Calculated properties

According to PET-MAD-S 1.6 (machine-learned potential), Pb4Si4Ge3C5 (space group Imm2, no. 44) has an E_f of 0.6 eV atom⁻¹.
According to GGA-PBEsol, Cd4TeS2Se (space group Cm) has a conduction-band effective mass of 0.07 m_0.
At the r2SCAN+rVV10 level, a neutral Ir vacancy (site 3 of 3) in W2Mo2Ir3Pt (space group Pmm2) (32-atom cell) shows a N(E) within ~0.4 eV of E_F of 0.569 states/eV per atom.
According to PET-OMat-S (machine-learned potential), rock-salt NbC (space group Fm-3m) has a Hill-averaged shear modulus G_H of 149.9 GPa, an E_Hill of 382.3 GPa, an elastic modulus C11 of 582.1 GPa, an elastic modulus C12 of 134.0 GPa, an elastic modulus C44 of 113.9 GPa and a ν (Hill average) of 0.275. When it is measured, the shear modulus is 188 GPa (B1, 300 K), the Young's modulus is 580 GPa, the C11 is 620 GPa (rock salt, single crystal), the C12 is 200 GPa (rock salt, single crystal), the C44 is 150 GPa (rock salt, single crystal) and the Poisson's ratio is 0.22 (cubic, 293 K).
At the r²SCAN level, the neutral N interstitial (N_i) in Zr2Rh3Si (space group R-3m, no. 166) (24-atom cell, from the pure elements) shows a formation enthalpy of -0.1 eV.
According to r²SCAN, a (11-20) slab of LaPtPdIn (space group P-6m2, no. 187) (6.9 Å film) has an electron work function of 3.5 eV.
According to HISS, a (110) slab of La6CN2 (space group P-1, no. 2) (9.3 Å film) (remark: doubtful: the cells may differ in a second way, such as a distortion that only some of them made, so their differences needn't come from the stated change) has an electron work function of 2.6 eV.
According to rMS-RPBEl, a neutral Mg vacancy (VMg) (8-fold site) in Mg4Au3Ga (space group P4/mmm, no. 123) (32-atom cell, from the pure elements) (remark: doubtful: it includes the strain energy of another functional's geometry) has a formation enthalpy of 1.8 eV.
According to GGA-PBEsol, V2Fe5Pt (space group C222, no. 21) (remark: doubtful) has a mean separation ⟨d⟩ between iron and its 12 closest neighbors of 2.553 Å.
According to HSE12s, Se-site I (ISe) (next to 3 Hf) in Hf3TiSe6Te2 (space group P2/m, no. 10) (1 in 24) has a N(E) within ~0.4 eV of E_F of 0.236 states/eV per atom.
At the optB86b-vdW level, Bi2Te2Se (space group P2_1/m, no. 11) (remark: doubtful: it includes the strain energy of another functional's geometry) shows an E_f of -0.2 eV atom⁻¹. Experiment gives Bi2Te2Se (R-3m) a formation enthalpy of -101.6 kJ/mol (powder, 298 K, EMF of concentration cells).
According to MACE-MPA-0+D3(BJ) (machine-learned potential), Sc2InGaO6 (space group R-3, no. 148) has a Debye temperature from elastic constants of 525.1 K.
According to GAM, F-site O (OF) in SrMoF6 (space group R-3, no. 148) (4.17% O) (remark: doubtful: the average over energy may be far from the value at the Fermi level itself, and can even change the other way) has a N(E) within ~0.4 eV of E_F of 0.419 states/eV per atom.
At the GGA-PBEsol level, MgAg2GeO4 (space group I-4, no. 82) shows an E_f of -1.3 eV atom⁻¹.
According to r²SCAN, MgY8S4 (space group I4/m, no. 87) has a theoretical energy gap of 0.0 eV.
According to GGA-PBEsol, Pd-site Au (AuPd) in MnFe5PtPd (space group Amm2, no. 38) (1 in 4) (remark: doubtful: it relaxed to a cell whose proportions differ from the given one's by over 8%) has a N(E) within ~0.4 eV of E_F of 1.008 states/eV per atom, a spin polarisation in the vicinity of the Fermi level of -29.53 %, a net spin magnetization integrated over the cell of 69.31 μ_B and a largest single-site spin moment (m_max) of 3.207 μ_B.
At the GGA-PBEsol level, V4Ni2Pd (space group Cmmm, no. 65) shows a N(E) within ~0.4 eV of E_F of 1.103 states/eV per atom, a max. Γ phonon freq. (computed cell) of 407.4 cm-1 and a mixing energy relative to V4Ni3 and V4Pd3 in the P6/mmm structure of 5.181 meV per atom.
According to SCAN+rVV10, a neutral Al-on-P antisite (AlP) (site 2 of 3) in Al7P6As (space group Imm2, no. 44) (28-atom cell) (remark: doubtful: the moment doesn't fit the electron count, so bands are partly filled on this k-mesh) has a net spin magnetization integrated over the cell of 1.332 μ_B and a largest single-site spin moment (m_max) of 0.117 μ_B.
At the BLYP level, a (010) slab of O′3-type Na3SbCo2O6 (9.1 Å film) shows a largest single-site spin moment (m_max) of 2.566 μ_B.
According to MS1, a (11-20) slab of Pb5Se2Te3 (space group R-3m, no. 166) (8.9 Å film) has a valence band maximum below the vacuum level of 4.7 eV.
At the HSE06+D3 level, a nanosheet of HfZr4Se10 (space group C2/m, no. 12) (2 layers) shows a valence band maximum below the vacuum level of 6.1 eV.
At the GGA-PBEsol level, Sc3In2Al3N8 (space group P3m1, no. 156) shows an elastic modulus C13 of 118.4 GPa, an elastic modulus C33 of 225.3 GPa, an elastic modulus C44 of 54.01 GPa and a ν (Hill average) of 0.334.
At the GGA-PBEsol level, a neutral Mn-on-Rh antisite (MnRh) (8-fold site) in Mg2MnRh3 (space group P4/mmm, no. 123) (24-atom cell) shows a N(E) within ~0.4 eV of E_F of 0.698 states/eV per atom, a spin polarisation in the vicinity of the Fermi level of -6.37 %, a net spin magnetization integrated over the cell of 4.349 μ_B and a largest single-site spin moment (m_max) of 3.767 μ_B.
At the HSE level, Mg4HfSnO8 (space group F-43m, no. 216) shows a theoretical widest DOS gap near the Fermi level E_F of 4.395 eV and a theoretical energy of the lowest unoccupied state relative to the highest occupied state of 4.395 eV.
At the r2SCAN+SOC level, Ta3Mo (space group P4/nmm, no. 129) shows a N(E) within ~0.2 eV of E_F of 1.070 states/eV per atom.
At the r2SCAN+SOC level, a neutral As-on-Ga antisite (AsGa) in RaGaAs (space group P3m1, no. 156) (27-atom cell, from the pure elements) (remark: doubtful: it includes the strain energy of another functional's geometry) shows a formation enthalpy of 0.1 eV.
At the GGA-PBEsol level, the (010) surface of CoCu2Al4 (space group Cm) (4.1 Å film) (remark: doubtful) shows a spin polarisation in the vicinity of the Fermi level of -26.79 %.
According to DFT-LDA, a neutral Te vacancy (VTe) in Cs2TeCl4I2 (space group I4/mmm, no. 139) (36-atom cell) has a net spin magnetization integrated over the cell of 4 μ_B and a largest single-site spin moment (m_max) of 0.996 μ_B.
At the HISS level, a (110) slab of Fe5Co3PdNi (space group P4mm, no. 99) (3.8 Å film) shows an electron work function of 4.2 eV.
According to rVV10, Te-site Pt (PtTe) in β-GaTe (1 in 16) has a N(E) within ~0.4 eV of E_F of 0.083 states/eV per atom.
At the r2SCAN+D3(BJ)-ATM level, CdHgZn2Te4 (space group P-4m2, no. 115) shows an E_f of -0.4 eV atom⁻¹.
According to MS0, Cu2VS4 (space group P-42m, no. 111) has a N(E) within ~0.4 eV of E_F of 0.630 states/eV per atom.